Computed values

crystal & symmetry & system & functional & remark & V/N [A^3/atom] & experiment \\
\hline
ordered Ba$_{0.25}$Sr$_{0.75}$Se$_{0.25}$Te$_{0.75}$ & Amm2 & - & DFT (PBEsol) & - & 36 & - \\
ordered HfS$_{0.2}$SeTe$_{0.8}$ & P3m1 & - & rev-vdW-DF2 & - & 26 & - \\
Ti2Fe7 & Fmmm & - & MACE-MPA-0 (machine-learned potential) & - & 13 & - \\
Bi$_{6}$O$_{12}$Os & R$\bar{3}$ & at 8 GPa & DFT (r2SCAN) & - & 14 & - \\
Fe$_{7}$Ni$_{2}$ & P$\bar{3}$m1 & +1.2% biaxial strain in the (0001) plane & DFT (PBEsol) & - & 11 & - \\
C4H8N2O3 & P21 & at 3 GPa & MACE-MPA-0+D3(BJ) (machine-learned potential) & - & 8 & C4H8N2O3 (P21) at ambient pressure: volume = 8.03 Å³/atom (90 K, diffraction) \\
B19 TiPt & Pmma & -1% biaxial strain in the (100) plane & DFT (PBEsol) & - & 15 & unstrained TiPt (Pm-3m): volume = 16.26 Å³/atom (diffraction) \\
O$_{6}$Pd$_{2}$SeTe & Cm & +1% uniaxial strain along [010] & rVV10 & - & 15 & - \\
ScMn2Sn2 & I4/mmm & - & DFT (r2SCAN) & not the ground state; doubtful & 21 & - \\
fcc Au & - & -0.75% biaxial strain in the (111) plane & rSCAN & - & 18 & unstrained Au (Fm-3m): volume = 16.88 Å³/atom (293 K, diffraction) \\
Ag2HgSnSe3Te & Cm & - & DFT-LDA & - & 28 & - \\
Co$_{2}$Nb & P6$_{3}$/mmc & -1.5% biaxial strain in the (10-10) plane & PET-OMat-S (machine-learned potential) & - & 12 & unstrained Co2Nb (Fd-3m): volume = 12.95 Å³/atom (diffraction) \\
CuF$_{6}$KNaRb & F$\bar{4}$3m & - & DFT (PBEsol) & - & 14 & - \\
Ni$_{3}$Ti$_{2}$ & Cmcm & +2% uniaxial strain along [100] & DFT (PBEsol) & - & 13 & - \\
CdPd$_{8}$ & I4/mmm & - & GFN1-xTB (tight binding) & - & 16 & - \\
ordered HfS$_{1.5}$Se$_{0.5}$ & Pm & - & rev-vdW-DF2 & - & 23 & - \\